SrMnO3 [C2221], -1.5% biaxial strain in the (001) plane by PBEsol (remark: not the ground state) => volume 11.3 Å³ per atom [expt.: unstrained SrMnO3 (P63/mmc): volume = 11.64 Å³/atom (diffraction)]
La5Cr3P [P63/mcm] by PBE => volume 29.1 Å³ per atom